DFT results

RbGeSbBr6 in P312, under uniaxial strain of +2% in the [0001] direction, other dimensions fixed by optB88-vdW (remark: doubtful: it relaxed to a cell whose proportions differ from the given one's by over 8%) -> calculated bandgap 2.53 eV
Sr2InO3Cl in P4/nmm by HSE06 hybrid DFT -> calculated bandgap 3.64 eV
CsCuC2 in P4/mmm by QSGW -> calculated bandgap 4.66 eV
MgPbS2 in C2/m by WC -> calculated bandgap 1.08 eV
β-lutetium disilicate, pressure: 4 GPa by r2SCAN meta-GGA -> calculated bandgap 5.37 eV; vs experiment: Lu2Si2O7 (C2/m) at ambient pressure: optical gap = 7.15 eV (10 K, exciton peak in synchrotron VUV luminescence excitation)
diiron carbide in I4/mcm by HSE06 hybrid DFT -> calculated bandgap 0.00 eV
GdIr3Pt2 in Cmmm by HISS -> calculated bandgap 0.00 eV
Sc4HfCd in P4/mmm by HISS -> calculated bandgap 0.00 eV